Simulation summary

With r²SCAN, we obtain for DyTl3 (Pm-3m, #221) a modulus of rigidity (G) of 19 GPa and an E of 52 GPa.
Calculations on Mg18Zn18OSe17S18 (10-10) (P3m1, #156) with r²SCAN yield a γ_surf of 0.49 J m-2.
Calculations on HfTaMn (Imma) with r²SCAN yield an E_f of -0.06 eV/atom.
Calculations on NbIr (P4/mmm) with r²SCAN+rVV10 yield an average volume per atom of 15.7 Å³/atom. Measurements on NbIr (P4/mmm) find a volume of 15.67 Å³/atom (diffraction).
Calculations on La2Ru3Ge5 (101) (Ibam, #72) with RPBE yield an energy of adsorption of CO (GGA-RPBE) of -2.06 eV.
With r²SCAN, we obtain for LiVOF4 (P-1, #2) a net magnetic moment μ of 0.00 Bohr magnetons per atom.
With GGA-PBEsol, we obtain for Y4Ge3 (I-43d, #220) (compare: mixture) a volume V from the PBE functional revised for solids (PBEsol) of 23.85 Å³/atom and a PBEsol formation energy of -0.942 eV/atom.
With r²SCAN, we obtain for a Mg(i) center in Ca2SnO4 (Pbam, #55) an insertion voltage V_ins (one Mg atom added) of -0.49 V, a volume occupied by a single inserted Mg atom of 14.8 Å^3 and a Mg-induced change in net cell magnetic moment (one atom added) of 0.00 Bohr magnetons.
With RPBE, we obtain for the (0001) surface of ZnAl2 (P-3m1) (remark: on the Al side of (0001), next to Al) a RPBE energy of the CO2 dissociation transition state relative to the gas-phase molecule and clean surface of 0.64 eV and an E_ads(dissociated CO2, adjacent fragments, RPBE) of -0.96 eV.
With the study of doping limits (r²SCAN+rVV10, against HSE06's band edges), we obtain for Cs2Ag2ZrTe4 (C222, #21) an n-type doping limit below the conduction band minimum of 0.31 eV, a p-type doping limit relative to the valence band maximum of 0.30 eV and a max(n-type doping limit below CBM, p-type doping limit above VBM) of 0.31 eV.
With r²SCAN, with faces that a learned potential relaxed and DFT didn't, we obtain for Ti3V2Si3 (P63/mcm, #193) a 5 nm particle formation energy from slabs optimized with a machine learning potential rather than DFT of -0.499 eV/atom.
Calculations on the (001) surface of Mg3Ta2O8 (C2/c) with r²SCAN yield a γ_surf of 0.87 J m-2.